Cu4Pt3 (space group R3, #146) by r2SCAN+SOC => electronic density of states near the Fermi level (within about 0.4 eV) 0.625 states/eV per atom
Y2CoAl4Ge2 (space group I4/mmm), (001) surface, 9.7 Å film by HSE06 => computed band gap 0.00 eV
Ta2Nb4CN5 (space group C2/m), (100) surface, 11.3 Å film by MS-B86bl => computed band gap 0.00 eV
EuZn2Si2 (space group Fmmm) by HSE06 => electronic density of states near the Fermi level (within about 0.4 eV) 0.190 states/eV per atom, spin polarisation of the electronic states near the Fermi level 21.83 %, largest single-site spin moment (m_max) 6.939 μ_B
Mn2SiW (space group Fm-3m, #225), Nb incorporated on the W sublattice (Nb_W), 1 of 8 replaced by PET-OMAD-S (machine-learned potential) => substitutional energy -0.46 eV
InSTi2 (space group R3m, #160), (11-20)-oriented surface, 6.7-Å-thick slab by GGA-PBEsol => electronic density of states near the Fermi level (within about 0.2 eV) 1.047 states/eV per atom
CdHgMg2Te4 (space group P3m1, #156), (11-20)-oriented surface, 11.4-Å-thick slab by HSE06 => mean NN distance 2.770 Å, film thickness (nucleus to nucleus) 9.672 Å, shortest interatomic contact 2.707 Å
Ag2AlBO4 (space group I-4, #82), In incorporated on the Al sublattice (In_Al), 1 of 4 replaced by r²SCAN => lattice constant a 4.861 Å, lattice parameter c 7.602 Å, mean dopant-site bond length (CN = 4) 2.039 Å, per-atom volume change ΔV/V_0 3.377 %
IrRh6Co7 (space group P3m1), Cu substituting for Co (site 7 of 7), 14.3% Cu by OFR2 => electronic density of states near the Fermi level (within about 0.4 eV) 1.190 states/eV per atom, spin polarisation of the electronic states near the Fermi level -11.25 %, M_tot per cell 12.38 μ_B, largest single-site spin moment (m_max) 1.869 μ_B
Sn8Ge2S9Se (space group P1), neutral Sn vacancy (site 5 of 8), 40-atom cell by HSE06 => computed E_gap (HOMO-LUMO) 0.000 eV
As2BaMgSr (space group Cmc21, #36), (100)-oriented surface, 4.5-Å-thick slab by PET-OMAD-S (machine-learned potential) => surface energy 0.64 J/m^2
BaO8V3 (space group P21/m, #11), Zn incorporated on the vanadium sublattice (Zn_V) (site 3 of 3), 1 of 12 replaced by GGA-PBEsol => M_tot per cell 1 μ_B, largest single-site spin moment (m_max) 0.308 μ_B
Ag3AuPt4W4 (space group I4mm, #107) by SCAN+rVV10 => computed band gap 0.00 eV
CsFeMo2O8 (space group P-3m1, #164) by GGA-PBEsol (remark: not the ground state) => lattice constant a 5.706 Å, lattice parameter c 7.948 Å [experiment: a = 5.605, c = 8.012 Å (single crystal, single-crystal X-ray diffraction)]
YbRh2Si2 (space group I4/mmm), Cu substituting for Rh, 1 in 10 by r²SCAN => lattice constant a 4.034 Å, lattice parameter c 9.941 Å, mean dopant-site bond length (CN = 4) 2.392 Å, per-atom volume change ΔV/V_0 -0.395 %
BaIn2Sb (space group P4mm, #99) by r2SCAN+SOC => electronic density of states near the Fermi level (within about 0.4 eV) 0.260 states/eV per atom
Al3Ca3O14SbSi2 (space group P321, #150), N incorporated on the O sublattice (N_O) (next to 1 Al and 1 Si), 1 of 42 replaced by HSE06 => lattice constant a 8.042 Å, lattice parameter c 4.924 Å, mean dopant-site bond length (CN = 2) 1.794 Å, per-atom volume change ΔV/V_0 0.539 %
CdHg4Se3Te2 (space group Imm2, #44), (100)-oriented surface, 6.7-Å-thick slab by HSEsol => EA 4.37 eV
BaPd2P2 (space group Cmme) by GGA-PBEsol => electronic density of states near the Fermi level (within about 0.4 eV) 0.532 states/eV per atom
ScZr3Sn2 (space group P-4m2), neutral C interstitial, 24-atom cell by r2SCAN+SOC => electronic density of states near the Fermi level (within about 0.4 eV) 0.681 states/eV per atom
BaCrS2 (space group P4/nmm, #129), (001)-oriented surface, 9.0-Å-thick slab by GGA-PBEsol => electronic density of states near the Fermi level (within about 0.2 eV) 0.178 states/eV per atom, spin polarisation of the electronic states near the Fermi level 37.60 %, largest single-site spin moment (m_max) 3.156 μ_B
Y4NiRu3Ga (space group Cm) by r²SCAN => mean nearest-neighbour (NN) distance of nickel for a coordination number of 2 2.423 Å, mean nearest-neighbour (NN) distance of ruthenium for a coordination number of 2 2.517 Å
GaS (space group R-3m, #166), Ru incorporated on the Ga sublattice (Ru_Ga), 1 of 14 replaced by LDA (remark: doubtful: it includes the strain energy of another functional's geometry) => substitutional energy 2.94 eV
HfO8Sn3 (space group P2, #3) by TPSS => hole effective mass (harmonic mean over directions) 2.364 m0